{"formula": "21R-silicon carbide", "case": "+2.25% shear strain between [11-20] and [1-100]", "xc": "PBEsol", "computed band-gap energy [eV]": 1.53, "expt.": "unstrained SiC (21R, R3m): band gap = 2.86 eV (exciton energy gap, at 4.2 or 6 K)"}
{"formula": "IrPdGeSi", "sg": "Pm", "xc": "r2SCAN", "density of states within about 0.2 eV of the Fermi energy [states/eV per atom]": 0.181}
{"formula": "lithium selenide", "sg": "Fm-3m", "case": "at 4 GPa", "xc": "PBEsol", "computed band-gap energy [eV]": 2.70}
{"formula": "rock-salt lanthanum monoselenide", "sg": "Fm-3m", "xc": "LDA", "cell volume per atom [Å3/atom]": 26.9, "expt.": "volume = 27.65 Å³/atom (diffraction)"}
{"formula": "Al4P3As", "sg": "Cm", "xc": "GFN1-xTB (tight binding)", "cell volume per atom [Å3/atom]": 21.4}
{"formula": "B3SbP2", "sg": "Cc", "xc": "MACE-MPA-0+D3(BJ) (machine-learned potential)", "cell volume per atom [Å3/atom]": 13.4}
{"formula": "Hg3SeTe2", "sg": "P3m1", "case": "-3.6% uniaxial strain along [0001]", "xc": "PET-OMAD-S (machine-learned potential)", "cell volume per atom [Å3/atom]": 32.3}
{"formula": "RuAuGe2", "sg": "Pmn21", "xc": "PBE", "heat of formation [eV/atom]": -0.06}